Simulation summary

With WC, we obtain for Ti₂RhN (space group R-3m) a N(E) within ~0.2 eV of E_F of 0.817 states/eV per atom and a Fermi velocity averaged over the Fermi surface of 2.946 10⁵ m/s.
Calculations on Ti₆GeSi₂ (space group P-62m) with r2SCAN yield a N(E) within ~0.2 eV of E_F of 0.567 states/eV per atom.
Calculations on Ti₂MoGa (space group Fm-3m) with MVS yield a N(E) within ~0.2 eV of E_F of 0.618 states/eV per atom and a Fermi velocity averaged over the Fermi surface of 3.601 10⁵ m/s.
With r2SCAN, we obtain for Rh₂CuAl₃ (space group P-3m1) a N(E) within ~0.2 eV of E_F of 0.444 states/eV per atom, a free-carrier plasma energy averaged over all directions of 6.383 eV, a Drude plasma frequency for light polarized in the basal plane of 6.409 eV, a c-axis Drude plasma frequency of 6.331 eV, a mean ρ_0 × λ over crystal directions of 8.811 10⁻¹⁶ Ω m² and a bulk resistivity × MFP, basal plane of 8.839 10⁻¹⁶ Ω m².
With HSE06, we obtain for ordered In₀.₇₅Ga₀.₂₅P₀.₅Sb₀.₅ (space group C2/m) (in the In₃GaAs₂Sb₂ lattice) a N(E) within ~0.2 eV of E_F of 0.373 states/eV per atom.
Calculations on FeZn5 (space group R32) with HSE06 (remark: not the ground state) yield a N(E) within ~0.2 eV of E_F of 0.215 states/eV per atom, a DOS spin polarization near E_F of -23.76 % and a largest atomic spin magnetic moment of 2.921 μB.
Calculations on WMoN (space group P4/nmm) with PBEsol yield a N(E) within ~0.2 eV of E_F of 0.411 states/eV per atom.
Calculations on epsilon-Ag₃Sn (space group Pmmn) (+1.5% [010] uniaxial strain, lateral dimensions fixed) with rev-vdW-DF2 yield a N(E) within ~0.2 eV of E_F of 0.268 states/eV per atom.
Calculations on Mo₃Ir₂Cu₃ (space group Amm2) with HSE06 yield a N(E) within ~0.2 eV of E_F of 0.680 states/eV per atom.
With r2SCAN+rVV10, we obtain for Nb₃CoAl₃Si₂ (space group P-62m) a N(E) within ~0.2 eV of E_F of 0.431 states/eV per atom.
With LDA, we obtain for ordered AgGaS₁.₅Te₀.₅ (space group P3m1) a N(E) within ~0.2 eV of E_F of 0.253 states/eV per atom.
With r2SCAN, we obtain for PtNi (space group R-3m) (-0.5% biaxial strain in the (11-20) plane) a N(E) within ~0.2 eV of E_F of 0.625 states/eV per atom, a Fermi velocity averaged over the Fermi surface of 5.416 10⁵ m/s, a DOS spin polarization near E_F of -43.78 %, a largest atomic spin magnetic moment of 0.979 μB, an E(ε) − E(0) of 0.849 meV/atom and a ⟨σ_∥⟩ (tension positive) of -2.026 GPa. Experimentally, unstrained Ni0.5Pt0.5 (alloy, Fm-3m) has an ordered moment of 0.28 μB (for Ni, magnetic diffuse neutron scattering).
With TM, we obtain for ordered Cd₀.₅Mg₀.₅Se (space group P4/mmm) (in the CdMgS₂ lattice) a N(E) within ~0.2 eV of E_F of 0.081 states/eV per atom.
Calculations on L12 PtAu₃ with HSE12s yield a N(E) within ~0.2 eV of E_F of 0.331 states/eV per atom and a Fermi velocity averaged over the Fermi surface of 9.290 10⁵ m/s.
Calculations on LaHfN₂ (space group R-3m) with HSE06 yield a N(E) within ~0.2 eV of E_F of 0.218 states/eV per atom and a Fermi velocity averaged over the Fermi surface of 8.522 10⁵ m/s.
Calculations on TaPd₂In (space group P4/mmm) with WC yield a N(E) within ~0.2 eV of E_F of 0.655 states/eV per atom and a Fermi velocity averaged over the Fermi surface of 4.915 10⁵ m/s.
With PBEsol, we obtain for Y₂Zn₆In (space group P-3m1) a N(E) within ~0.2 eV of E_F of 0.583 states/eV per atom.
With optB88-vdW, we obtain for Cu2GeSe2Te (space group Imm2) a N(E) within ~0.2 eV of E_F of 0.086 states/eV per atom.
With HISS+SOC, we obtain for CaAgAl₆ (space group P4/mmm) a N(E) within ~0.2 eV of E_F of 0.179 states/eV per atom.
Calculations on Fr₂WOCl₅ (space group I4mm) (external pressure of 4 GPa) with TASK yield a N(E) within ~0.2 eV of E_F of 0.431 states/eV per atom.
With LDA, we obtain for TiRh₂Ge₂ (space group I4/mmm) a N(E) within ~0.2 eV of E_F of 0.599 states/eV per atom.
Calculations on Sr₂PtAl₂Ga (space group P-6m2) with rSCAN yield a N(E) within ~0.2 eV of E_F of 0.628 states/eV per atom.
Calculations on Ti₄ZnInO₂ (space group P-6m2) with rev-vdW-DF2 yield a N(E) within ~0.2 eV of E_F of 0.687 states/eV per atom.
Calculations on Ti₆Cd₂Cu (space group Fmmm) with PBEsol yield a N(E) within ~0.2 eV of E_F of 0.833 states/eV per atom.